DFT results

Calculations on RbAu3S2 in C2/m with MACE-MPA-0 (machine-learned potential) (remark: without LO-TO splitting) yield a highest Γ-point phonon frequency of 353 1/cm. With DFT (PBE), we obtain for Zr3TaS8 in P2/m (remark: doubtful: the average over energy may be far from the value at the Fermi level itself, and can even change the other way) a density of states within about 0.4 eV of the Fermi energy of 0.275 states/eV per atom. With DFT (PBE), we obtain for FeAlO3 in R-3 a D_calc of 4.503 g cm⁻³, an average nearest-neighbor distance of 1.905 Å, a unit cell dimension a of 4.957 Å, a lattice constant c of 13.60 Å and a mean distance between the iron site and the 5 closest atoms of 2.046 Å. Calculations on Al4GaP4Sb in Cm ((001) plane strained biaxially by -1.5%) with GFN1-xTB (tight binding) yield a volume of 21.8 Å^3/atom. With DFT (PBEsol), we obtain for TiMo2SiC4 in P3m1 (P3m1 configuration, 40% heteroatomic pairs) a volume of 12.0 Å^3/atom. Calculations on In4PAs2Sb in Cm ((001) plane strained biaxially by -1.5%) with LAK yield a calculated smallest direct gap of 0.317 eV. With PET-OMat-S (machine-learned potential), we obtain for Ca3Ag3AsP2 in P3 a polycrystalline shear modulus in the Voigt-Reuss-Hill approximation of 38.41 GPa, an E_VRH of 95.96 GPa, a highest zone-center phonon frequency of the computed cell of 252.4 1/cm, an E_rel (reference: P-62m ordering, 67% unlike pairs) of 2.147 meV per atom, a VRH Poisson's ratio of 0.249 and a speed of sound (longitudinal, polycrystalline) of 4.719 km/s. Calculations on SnSi4Ge5 in Cm (+2.4% biaxial strain in the (010) plane) with DFT (PBE) yield a longest Ge–neighbour distance in the first coordination sphere of 2.703 Å and a relative change in the (010) interplanar spacing of -1.004 %. With PET-MAD-S 1.6+D3(BJ) (machine-learned potential), we obtain for NaPF4 in R-3m (remark: without LO-TO splitting) a highest Γ-point phonon frequency of 448 1/cm. Calculations on an ultrathin sheet of LiBiBr4 (+1% in-plane biaxial strain) with HSE06 hybrid DFT yield a calculated band gap of 3.27 eV. As measured, Pd2Si (P-62m) at ambient pressure has a volume of 13.94 Å³/atom (diffraction). Calculations on Pd2Si in P6_3/mmc (under an applied pressure of 10 GPa) with DFT (PBE) yield a volume of 13.7 Å^3/atom. With DFT (PBEsol), we obtain for LiCo2GaO4 in C2/m (under an applied pressure of 4 GPa) (remark: doubtful) a density of states within about 0.2 eV of the Fermi energy of 0.112 states/eV per atom.